When C₅FeS₅ [C2/c] is calculated with rVV10, the volume is 22 Å³ per atom.
We ran PET-OMat-S+D3(BJ) (machine-learned potential) on MgZn7Te8 [I-42m] and found that its volume is 29 Å³ per atom.
When MgCu₂GeSe₄ [I4̄2m] is calculated with DFT (PBEsol), the volume is 22 Å³ per atom.
We ran DFT (PBEsol) on B₅P₂NSb₂ [R3m] and found that its volume is 13 Å³ per atom.
Experimentally, unstrained InAs (F-43m) has a volume of 27.79 Å³/atom (diffraction). When wurtzite InAs [P63mc] (+3% uniaxial strain along [0001]) is calculated with PBE0 (remark: doubtful: the result may have an error that comes from the set-up or the analysis), the volume is 29 Å³ per atom.
We ran SevenNet-0 (machine-learned potential) on V2Au [C2/m] and found that its volume is 15 Å³ per atom.
Experiment gives unstrained ZnSiO3 (C2/c) a volume of 11.05 Å³/atom (diffraction). We ran DFT (r2SCAN) on zinc metasilicate [R32] (under biaxial strain of -0.5% in the (0001) plane) and found that its volume is 9 Å³ per atom.
When Co2CuAl4 [I4/mmm] is calculated with DFT (PBEsol), the volume is 13 Å³ per atom.
When MnZnGa₄O₈ [F4̄3m] (under biaxial strain of -2% in the (111) plane) is calculated with DFT (r2SCAN), the volume is 10 Å³ per atom.
We ran MACE-MPA-0 (machine-learned potential) on AlZn₂SbO₆ [R3] and found that its volume is 10 Å³ per atom.
We ran PET-OMat-S (machine-learned potential) on Ba₅SnS₆ [C2/m] (under biaxial strain of -1.5% in the (100) plane) and found that its volume is 32 Å³ per atom.
When unstrained BaNiO3 (P63/mmc) is measured, the volume is 13.20 Å³/atom (diffraction). When 2H-barium nickelate [P6₃/mmc] (under biaxial strain of -2% in the (0001) plane) is calculated with MACE-MPA-0 (machine-learned potential), the volume is 13 Å³ per atom.
As measured, unstrained AgC2N3 (Pnma) has a volume of 14.53 Å³/atom (diffraction). When AgC2N3 [Pnma] (+1.2% biaxial strain in the (100) plane) is calculated with DFT (r2SCAN), the volume is 15 Å³ per atom.
When Ta₃MoC₄ [I4/mmm] is calculated with PET-OMAD-S (machine-learned potential), the volume is 11 Å³ per atom.
When Ce₂STeH₂ [P3̄m1] is calculated with MS1, the volume is 19 Å³ per atom.
We ran MACE-MPA-0 (machine-learned potential) on BaRhO₆Br [P312] and found that its volume is 16 Å³ per atom.